First-principles data

1. tetragonal KAg2PS4 (space group No. 121): r²SCAN lattice parameter a 6.632 Å, lattice parameter c 8.247 Å [experiment: a = 6.598, c = 8.155 Å (single crystal, 293 K, single-crystal X-ray diffraction)]
2. cubic zirconium boride ZrB12 (space group No. 225): BEEF-vdW lattice parameter a 7.402 Å [experiment: a = 7.408 Å]
3. Laves phase RbBi2: vdW-DF-cx lattice parameter a 9.508 Å [experiment: a = 9.586 Å (cubic MgCu2-type Laves phase, time-of-flight neutron powder diffraction)]
4. cubic rubidium cobalt fluoride RbCoF3 (space group No. 221): HSE06+D3 lattice parameter a 4.107 Å [experiment: a = 4.127 Å (cubic perovskite)]